Calculated properties

cubic sodium sulphide (-1% equibiaxial strain in (001)) was studied in DFT-PBE, where its theoretical Eg (direct) equals 2.584 eV.
In the lab, unstrained NaNO2 (Imm2) shows an optical gap of 3.22 eV (77 K, optical absorption onset). sodium nitrite in #44 (-1% equibiaxial strain in (010)) was studied in DFT-r2SCAN, where its theoretical VBM–CBM gap equals 2.77 eV.
alpha-tantalum hemicarbide (external pressure of 6 GPa) was studied in PET-OMAD-S (machine-learned potential), where its C44 equals 100.5 GPa, its νH equals 0.302, its aggregate compressional wave velocity VP equals 5.170 km/s, its transverse sound velocity vt of the polycrystalline aggregate equals 2.753 km/s and its Debye characteristic temperature from elastic data equals 387.0 K.
Within PBEsol on HSE06 bands with spin–orbit coupling, PtS in P42/mmc is found to have an isotropically averaged electron mobility μe at 300 K of 388.1 cm2/V·s, a mobility of electrons within the basal plane at T = 300 K of 262.5 cm2/V·s, a c-axis component of the electron mobility tensor at 300 K of 639.3 cm2/V·s, an electron mobility (strain-plane average, 300 K) of 262.5 cm2/V·s and an electron mobility μ⊥ (perpendicular to the strained plane, T = 300 K) of 639.3 cm2/V·s.
As measured, unstrained ZnO (wurtzite, P63mc) has a hole mass of 0.59 m_e. Within GLLB-SC, B4 zinc(II) oxide (+1.6% equibiaxial strain in (0001)) is found to have a direction-averaged hole mass mh (harmonic mean) of 0.691 m_e.
Zr2TiC3 in #164 was studied in DFT-PBEsol, where its ΔHf equals -0.88 eV atom⁻¹.
Within DFT-PBEsol, GaAlN2 in P3m1 (-1% biaxial strain in the (11-20) plane) is found to have an atomic volume of 10.8 Å³/atom.
Within GW (G0W0 from PBE), LiBeAs in #129 (lattice parameters set to LiBeP values) is found to have a theoretical VBM–CBM gap of 1.71 eV.